| Crystal | Space group | Case | Functional | Result | measured |
|---|---|---|---|---|---|
| FeRhCoSi | F-43m, #216 | uniaxially strained by -1% along [001] | HSE12s | D(E) averaged from about 0.2 eV below to about 0.2 eV above E$_F$ 0.120 states/eV per atom; spin polarization around the Fermi energy 100 %; maximum atom-resolved spin moment 3.692 μB; strain energy 0.801 meV atom⁻¹; axial stress under uniaxial loading (tensile positive) -2.088 GPa | - |
| Ti$_4$WIn$_3$ | P4/mmm, #123 | - | TPSS | D(E) averaged from about 0.2 eV below to about 0.2 eV above E$_F$ 0.820 states/eV per atom | - |
| NiAs-type SnCu | P6$_3$/mmc, #194 | under biaxial strain of +2% in the (0001) plane | HISS | D(E) averaged from about 0.2 eV below to about 0.2 eV above E$_F$ 0.253 states/eV per atom; ⟨v$_F$⟩ 14.08 10⁵ m/s | - |
| ZrPt$_2$S$_2$Te$_4$ | P3m1, #156 | - | HISS | D(E) averaged from about 0.2 eV below to about 0.2 eV above E$_F$ 0.174 states/eV per atom | - |
| D019 Ti3In | P63/mmc | - | OFR2 | D(E) averaged from about 0.2 eV below to about 0.2 eV above E$_F$ 0.928 states/eV per atom | - |
| Sr$_2$RhAl | R3m, #160 | - | HISS+SOC | D(E) averaged from about 0.2 eV below to about 0.2 eV above E$_F$ 0.490 states/eV per atom; ⟨v$_F$⟩ 5.220 10⁵ m/s | - |
| CuZnAs | P63mc | - | r²SCAN | D(E) averaged from about 0.2 eV below to about 0.2 eV above E$_F$ 0.054 states/eV per atom | - |
| LaScAl$_2$ | Fm-3m, #225 | at the lattice parameters of LaScZn$_2$ | vdW-DF3-opt1 | D(E) averaged from about 0.2 eV below to about 0.2 eV above E$_F$ 0.394 states/eV per atom; ⟨v$_F$⟩ 4.301 10⁵ m/s | - |
| CaCu4As2 | R-3m | - | optB88-vdW | D(E) averaged from about 0.2 eV below to about 0.2 eV above E$_F$ 0.202 states/eV per atom | - |
| Al$_2$C$_3$ | C2/m, #12 | at the lattice parameters of Mg$_2$C$_3$ | r²SCAN | D(E) averaged from about 0.2 eV below to about 0.2 eV above E$_F$ 0.286 states/eV per atom | - |
| Ga$_3$B$_2$NAs$_4$ | R3m, #160 | at the lattice parameters of Ga$_3$B$_2$NP$_4$ | optB86b-vdW | D(E) averaged from about 0.2 eV below to about 0.2 eV above E$_F$ 0.085 states/eV per atom | - |
| D03 Fe$_3$Ga | - | +6.75% [001]/[110] shear strain | GGA-PBEsol | D(E) averaged from about 0.2 eV below to about 0.2 eV above E$_F$ 0.844 states/eV per atom; ⟨v$_F$⟩ 2.435 10⁵ m/s; spin polarization around the Fermi energy -39.23 %; maximum atom-resolved spin moment 2.403 μB; strain energy 24.91 meV atom⁻¹; shear stress 10.42 GPa | unstrained Fe3Ga (Fm-3m): ordered moment 1.5 μB (for Fe, 298 K, site A) |
| Hf2Ta2C3N | Pmmm | - | BEEF-vdW | D(E) averaged from about 0.2 eV below to about 0.2 eV above E$_F$ 0.224 states/eV per atom | - |
| NiAuAl2 | P3m1 | - | HSE06 | D(E) averaged from about 0.2 eV below to about 0.2 eV above E$_F$ 0.307 states/eV per atom; ⟨v$_F$⟩ 8.596 10⁵ m/s; shear modulus (VRH average) 32.50 GPa; Hill Young's modulus E$_H$ 89.38 GPa; second-order elastic constant C$_{11}$ 144.8 GPa; second-order elastic constant C$_{12}$ 97.00 GPa | - |
| CaMg$_2$Ga$_2$ | I4/mmm, #139 | - | HSE12s | D(E) averaged from about 0.2 eV below to about 0.2 eV above E$_F$ 0.395 states/eV per atom | - |
| B2 YZn | - | - | GGA-PBEsol | D(E) averaged from about 0.2 eV below to about 0.2 eV above E$_F$ 1.160 states/eV per atom; ⟨v$_F$⟩ 2.861 10⁵ m/s; shear modulus (VRH average) 34.41 GPa; Hill Young's modulus E$_H$ 87.91 GPa; second-order elastic constant C$_{11}$ 94.87 GPa; second-order elastic constant C$_{12}$ 51.28 GPa | C11 99.7 GPa (single crystal, single-crystal measurement), C12 46.5 GPa (single crystal, single-crystal measurement) |
| Ga$_3$AlP$_2$Sb$_2$ | P3m1, #156 | - | LDA | D(E) averaged from about 0.2 eV below to about 0.2 eV above E$_F$ 0.064 states/eV per atom | - |
| HfTiMoCu | F-43m | - | r²SCAN | D(E) averaged from about 0.2 eV below to about 0.2 eV above E$_F$ 0.725 states/eV per atom; ⟨v$_F$⟩ 3.875 10⁵ m/s; polarization-averaged intraband plasma energy 4.548 eV; (ρλ)_avg over directions 10.13 10⁻¹⁶ Ω m² | - |
| ordered W$_{0.5}$Mo$_{0.5}$Co | Cmmm, #65 | - | r²SCAN | D(E) averaged from about 0.2 eV below to about 0.2 eV above E$_F$ 0.555 states/eV per atom; polarization-averaged intraband plasma energy 6.569 eV; (ρλ)_avg over directions 7.582 10⁻¹⁶ Ω m² | - |
| Ti2Ag | I4/mmm | - | LDA | D(E) averaged from about 0.2 eV below to about 0.2 eV above E$_F$ 0.750 states/eV per atom; ⟨v$_F$⟩ 3.207 10⁵ m/s | - |
| Ti$_2$ZnAl$_3$ | R-3m, #166 | - | PBEsol+SOC | D(E) averaged from about 0.2 eV below to about 0.2 eV above E$_F$ 0.629 states/eV per atom | - |
| fluorite-type PtSn$_2$ | - | - | WC | D(E) averaged from about 0.2 eV below to about 0.2 eV above E$_F$ 0.356 states/eV per atom; ⟨v$_F$⟩ 8.801 10⁵ m/s | - |
| Hf$_2$Nb$_2$CN$_3$ | Pmmm, #47 | - | LDA | D(E) averaged from about 0.2 eV below to about 0.2 eV above E$_F$ 0.379 states/eV per atom | - |
| AgBTe2 | C2/m | - | HISS | D(E) averaged from about 0.2 eV below to about 0.2 eV above E$_F$ 0.235 states/eV per atom | - |